Calculations on ClFH$_{4}$Rb$_{2}$Zn$_{2}$ [I4/mmm, tetragonal] with PET-MAD-S 1.6 (machine-learned potential) yield a shear modulus (VRH average) of 23.24 GPa, an E$_{Hill}$ of 59.75 GPa, a c$_{11}$ of 136.9 GPa, a c$_{12}$ of -1.90 GPa, a c$_{13}$ of 23.75 GPa and a c$_{33}$ of 65.13 GPa. With r²SCAN, we obtain for Cd$_{3}$HgTe$_{6}$Zn$_{2}$ [P3m1, trigonal] a lowest Γ-point phonon frequency excluding acoustic modes (imaginary reported as negative) of 18.11 cm-1, a lattice thermal conductivity (κ$_{xx}$ + κ$_{yy}$ + κ$_{zz}$)/3 at 300 K of 2.079 W/(m·K), a 300 K lattice thermal conductivity (LTC) transverse to the c axis of 2.375 W/(m·K) and a directionally averaged lattice thermal conductivity at 300 K without isotope scattering of 2.101 W/(m·K). Calculations on As$_{2}$Ge$_{2}$NbZr [P4mm, tetragonal] (keeping the HfZrGe$_{2}$As$_{2}$ lattice) with GGA-PBEsol yield a mean NN distance of 2.710 Å and an avg. NN distance at the Nb site (9 neighbors) of 2.779 Å. With r²SCAN, we obtain for Ga2BAs3 [I-4m2] (+1.5% biaxial strain in the (001) plane) a calculated direct gap E$_{g}$,dir of 0.797 eV. Calculations on S$_{2}$Ti [P4$_{2}$/mnm, tetragonal] with HSE yield an average volume per atom of 19.4 Å^3/atom. As measured, S2Ti (C2/m) has a volume of 39.12 Å³/atom (diffraction). With SevenNet-0 (machine-learned potential), we obtain for Co$_{4}$NbV$_{3}$ [I4/mmm, tetragonal] a lowest Γ-point phonon frequency excluding acoustic modes (imaginary reported as negative) of -71.64 cm-1. With GGA-PBEsol, we obtain for O$_{3}$SiSr [Pm$\bar{3}$m, cubic] (uniaxial [110] strain of -1.5%) an average volume per atom of 9.7 Å^3/atom. When unstrained O3SiSr (C2/c) is measured, the volume is 14.92 Å³/atom (293 K, diffraction). Calculations on MgO$_{3}$Sn [Cmcm, orthorhombic] with PET-OMAD-S (machine-learned potential) yield an average volume per atom of 10.9 Å^3/atom. With r²SCAN, we obtain for H$_4$PbNCl$_3$ [R3] (+2.25% shear strain between [1-100] and [0001]) (remark: without LO-TO splitting) a maximum zone-center phonon frequency (no LO-TO splitting) of 3416 cm-1. With HSE, we obtain for CaCl$_{4}$K$_{2}$ [C2/m, monoclinic] a calculated band-gap energy of 6.47 eV. With HSE, we obtain for ordered Mg$_{0.5}$Zn$_{0.5}$La [P4/mmm, tetragonal] an average volume per atom of 29.3 Å^3/atom. With r²SCAN, we obtain for Al$_{2}$O$_{8}$PbSi$_{2}$ [P$\bar{3}$, trigonal] an average volume per atom of 13.8 Å^3/atom. Calculations on Ti3TaCN3 [P4/mmm] with GFN1-xTB (tight binding) yield a compression modulus of 261 GPa. With HSE, we obtain for Ba$_{4}$PPt [P2/m, monoclinic] ((010) plane strained biaxially by +0.5%) a calculated band-gap energy of 0.00 eV. Calculations on CdMgSSe [P3m1, trigonal] with LDA yield an average volume per atom of 24.4 Å^3/atom. With PBEsol+SOC, we obtain for MgS$_{3}$Zn$_{2}$ [P3m1, trigonal] (keeping the MgZn$_{2}$Se$_{3}$ lattice) a calculated direct gap E$_{g}$,dir of 1.598 eV. With r2SCAN+rVV10, we obtain for W3MoSe2Te6 [P3m1] (remark: without LO-TO splitting) a maximum zone-center phonon frequency (no LO-TO splitting) of 295 cm-1. With MGGAC, we obtain for CrF$_{6}$Ni [R$\bar{3}$, rhombohedral] (keeping the NiMoF$_{6}$ lattice) a total magnetic moment per atom of 0.00 μ_B/atom. With HSE, we obtain for ordered ZnS$_{0.25}$Te$_{0.75}$ [P3m1, trigonal] an effective mass of electrons of 0.17 mₑ. With GGA-PBEsol, we obtain for SrSn2 [P-3m1] a lattice constant a of 4.567 Å, a lattice constant c of 5.302 Å, a crystal density of 5.635 g/cm3 and a mean NN distance of 3.048 Å. With GGA-PBEsol, we obtain for ordered InSe$_{0.5}$S$_{0.5}$ [P2/m, monoclinic] (remark: doubtful: it relaxed to a cell whose proportions differ from the given one's by over 8%) a lowest Γ-point phonon frequency excluding acoustic modes (imaginary reported as negative) of 34.91 cm-1, an average ε$_{∞}$ of 12.44 and a long-wavelength refractive index n$_{∞}$ averaged over polarisation directions of 3.527. With HSE, we obtain for As$_{2}$Co$_{2}$Ta [P$\bar{3}$m1, trigonal] (remark: without LO-TO splitting) a maximum zone-center phonon frequency (no LO-TO splitting) of 313 cm-1. Calculations on Br$_{4}$C$_{2}$S$_{2}$ [P2$_{1}$/c, monoclinic] with rVV10 yield an effective mass of electrons of 1.45 mₑ. With HSE03, we obtain for Br$_{3}$Cl$_{3}$Rb$_{2}$V$_{2}$ [Pm, monoclinic] (remark: not the ground state) an effective mass of electrons of 0.90 mₑ.